First-principles data

| formula | symmetry | case | theory | result | measured |
|---|---|---|---|---|---|
| triclinic AsS<sub>4</sub>Y | P-1 | - | r2SCAN+rVV10 | rms atomic displacement of yttrium per Cartesian direction at 298 K 0.121 Å; rms atomic displacement of arsenic per Cartesian direction at 298 K 0.115 Å; rms atomic displacement of sulfur per Cartesian direction at 298 K 0.130 Å | - |
| chalcostibite copper antimony disulfide | - | at 300 K | r2SCAN+rVV10 | κ<sub>L</sub> along a 3.7 W m⁻¹ K⁻¹; lattice thermal conductivity along the b axis 4.8 W m⁻¹ K⁻¹; κ<sub>lat</sub> (c axis) 2.0 W m⁻¹ K⁻¹ | thermal conductivity 1.5 W/(m K) (300 K) |
| kuksite (O<sub>14</sub>P<sub>2</sub>Pb<sub>3</sub>TeZn<sub>3</sub>) | - | - | r2SCAN | NLO coefficient d<sub>powder</sub> 2.71 pm/V; maximum SHG coefficient d for parallel pump and harmonic polarizations 3.92 pm/V; Miller coefficient 0.136 pm/V | - |
| trigonal CaGeIrO<sub>6</sub> | P-31c | - | r2SCAN and HSE06 | electronic dielectric constant 5.41; ε<sub>ionic</sub> 9.37; refractive index (RI) 2.33; birefringence 0.566; optical reflectivity at photon energies below E<sub>g</sub> 0.159; α<sub>e</sub> 15.8 Å³ per formula unit | - |